Simulation summary

* MnFe2Si [Fm-3m], +3% biaxial strain in the (001) plane: HSE density of electronic states g(E) within roughly 0.2 eV on either side of the Fermi level 0.401 states/eV per atom, spin polarization near the Fermi level -26.83 %, highest spin magnetic moment among all atomic sites 3.220 μB
* cubic TiAl₃, (001) plane strained biaxially by +0.75%: MN15-L density of electronic states g(E) within roughly 0.2 eV on either side of the Fermi level 0.544 states/eV per atom, Fermi-surface average of v_F 5.460 10⁵ m/s
* Mn₅Ga [Cmmm, no. 65]: TM density of electronic states g(E) within roughly 0.2 eV on either side of the Fermi level 0.869 states/eV per atom, spin polarization near the Fermi level 42.35 %, highest spin magnetic moment among all atomic sites 2.737 μB
* Mn₃Ga [P6₃/mmc, no. 194]: rMGGAC (remark: not the ground state; doubtful: the cells may be in different spin or electronic states, so their differences needn't come from the stated change) density of electronic states g(E) within roughly 0.2 eV on either side of the Fermi level 0.871 states/eV per atom, spin polarization near the Fermi level 24.21 %, highest spin magnetic moment among all atomic sites 2.882 μB [measured: Mn3Ga (D0_22, I4/mmm): ordered moment = 3.29 μB (for Mn, 2b site, total magnitude, tilted 21 deg from c-axis, neutron diffraction)]
* VW₂Se₆ [P3̄1m, no. 162]: r²SCAN (remark: doubtful) density of electronic states g(E) within roughly 0.2 eV on either side of the Fermi level 0.336 states/eV per atom
* CaIn [Pm3̄m, no. 221], in the unit cell of CaLi: WC+SOC density of electronic states g(E) within roughly 0.2 eV on either side of the Fermi level 0.546 states/eV per atom, Fermi-surface average of v_F 8.426 10⁵ m/s
* AlB2-type TaB₂, uniaxially strained by -0.5% along [0001]: HSE density of electronic states g(E) within roughly 0.2 eV on either side of the Fermi level 0.274 states/eV per atom, Fermi-surface average of v_F 10.56 10⁵ m/s
* inverse perovskite Sc₃InN, (111) plane strained biaxially by +2.4%, remaining dimensions unchanged: vdW-DF-cx density of electronic states g(E) within roughly 0.2 eV on either side of the Fermi level 0.514 states/eV per atom
* TaNiGa [P6̄2m, no. 189]: MN15-L density of electronic states g(E) within roughly 0.2 eV on either side of the Fermi level 0.444 states/eV per atom
* Sc₂S [P6₃mc, no. 186]: WC density of electronic states g(E) within roughly 0.2 eV on either side of the Fermi level 0.883 states/eV per atom
* AuCd4 [I4/m]: r2SCAN+SOC density of electronic states g(E) within roughly 0.2 eV on either side of the Fermi level 0.347 states/eV per atom
* L10 CoPt [P4/mmm], -2.25% biaxial strain in the (001) plane, other dimensions held: HSE density of electronic states g(E) within roughly 0.2 eV on either side of the Fermi level 0.378 states/eV per atom, spin polarization near the Fermi level -43.65 %, highest spin magnetic moment among all atomic sites 2.249 μB [measured: CoPt (P4/mmm): ordered moment = 1.7 μB (for Co, on a powder)]
* RhNi₄ [I4/mmm, no. 139], (001) plane strained biaxially by +1%: GGA-PBEsol density of electronic states g(E) within roughly 0.2 eV on either side of the Fermi level 1.669 states/eV per atom, spin polarization near the Fermi level -52.15 %, highest spin magnetic moment among all atomic sites 0.664 μB, orbital contribution to the magnetic moment of the most magnetic element 0.052 μB, strain energy 1.846 meV atom⁻¹, mean in-plane normal stress in the tension-positive convention 2.543 GPa
* Y4ScSb5 [I4/m]: GGA-PBEsol density of electronic states g(E) within roughly 0.2 eV on either side of the Fermi level 0.163 states/eV per atom
* C11b Cr₂Al, uniaxially strained by +1% along [001]: r2SCAN+rVV10 density of electronic states g(E) within roughly 0.2 eV on either side of the Fermi level 0.768 states/eV per atom, Fermi-surface average of v_F 3.086 10⁵ m/s, strain energy 0.862 meV atom⁻¹, uniaxial stress (tension positive) 2.441 GPa
* MgY₂Pd₃ [P4/mmm, no. 123]: r²SCAN (remark: doubtful: the k-mesh, or the interpolation on it, may be too coarse) density of electronic states g(E) within roughly 0.2 eV on either side of the Fermi level 0.442 states/eV per atom
* TiIr [P4/mmm, no. 123], uniaxially strained by -0.8% along [001]: GGA-PBEsol density of electronic states g(E) within roughly 0.2 eV on either side of the Fermi level 0.975 states/eV per atom, Fermi-surface average of v_F 4.285 10⁵ m/s, uniaxial stress (tension positive) -2.007 GPa
* CaRhSe3 [Cmcm], +2% biaxial strain in the (001) plane, other dimensions held: r2SCAN-L density of electronic states g(E) within roughly 0.2 eV on either side of the Fermi level 0.638 states/eV per atom
* Co4Ge [C2/c], no spin: r²SCAN density of electronic states g(E) within roughly 0.2 eV on either side of the Fermi level 1.993 states/eV per atom, E − E(FM start) 354.7 meV per Co atom
* CaPdPO₆ [P312, no. 149], (0001) plane strained biaxially by -2.4%: r²SCAN (remark: doubtful: the average over energy may be far from the value at the Fermi level itself, and can even change the other way) density of electronic states g(E) within roughly 0.2 eV on either side of the Fermi level 0.647 states/eV per atom
* Ni₃Se₂ [Cmcm, no. 63]: vdW-DF3-opt2 density of electronic states g(E) within roughly 0.2 eV on either side of the Fermi level 0.808 states/eV per atom
* 3R-TaS2 [R3m], +1% uniaxial strain along [1-100]: vdW-DF-C09 density of electronic states g(E) within roughly 0.2 eV on either side of the Fermi level 0.792 states/eV per atom, Fermi-surface average of v_F 2.579 10⁵ m/s
* Ta5Pd2 [I4/mmm], +3.6% uniaxial strain along [100]: WC density of electronic states g(E) within roughly 0.2 eV on either side of the Fermi level 0.888 states/eV per atom
* MnRhNiIn [Pmmm, no. 47]: MS-B86bl density of electronic states g(E) within roughly 0.2 eV on either side of the Fermi level 0.330 states/eV per atom, Fermi-surface average of v_F 5.168 10⁵ m/s, spin polarization near the Fermi level 6.09 %, highest spin magnetic moment among all atomic sites 3.922 μB
* CdHg₄Se₂Te₃ [C2/m, no. 12]: r²SCAN density of electronic states g(E) within roughly 0.2 eV on either side of the Fermi level 0.408 states/eV per atom
* Ti3NiS6 [R-3], +0.8% biaxial strain in the (0001) plane: AM05 density of electronic states g(E) within roughly 0.2 eV on either side of the Fermi level 0.357 states/eV per atom, strain energy 1.248 meV atom⁻¹, mean in-plane normal stress in the tension-positive convention 1.415 GPa
* NiSe2 [C2/m]: GGA-PBEsol density of electronic states g(E) within roughly 0.2 eV on either side of the Fermi level 0.539 states/eV per atom
* RuRhCo₂Al₄ [I4/mmm, no. 139]: LDA density of electronic states g(E) within roughly 0.2 eV on either side of the Fermi level 0.286 states/eV per atom
* TiGa3 [Pm-3m]: HSE density of electronic states g(E) within roughly 0.2 eV on either side of the Fermi level 0.489 states/eV per atom, Fermi-surface average of v_F 6.174 10⁵ m/s
* ScPt₆Cd [P4/mmm, no. 123]: HSEsol density of electronic states g(E) within roughly 0.2 eV on either side of the Fermi level 0.629 states/eV per atom, G_Hill 83.37 GPa, aggregate Young's modulus Y (VRH) 223.6 GPa, C11 316.8 GPa, C12 192.8 GPa, C13 195.5 GPa
* Sn₂Si₅C [P3m1, no. 156]: v2-sregTM density of electronic states g(E) within roughly 0.2 eV on either side of the Fermi level 0.255 states/eV per atom
* PbGeP₂ [I4̄2d, no. 122]: WC density of electronic states g(E) within roughly 0.2 eV on either side of the Fermi level 0.046 states/eV per atom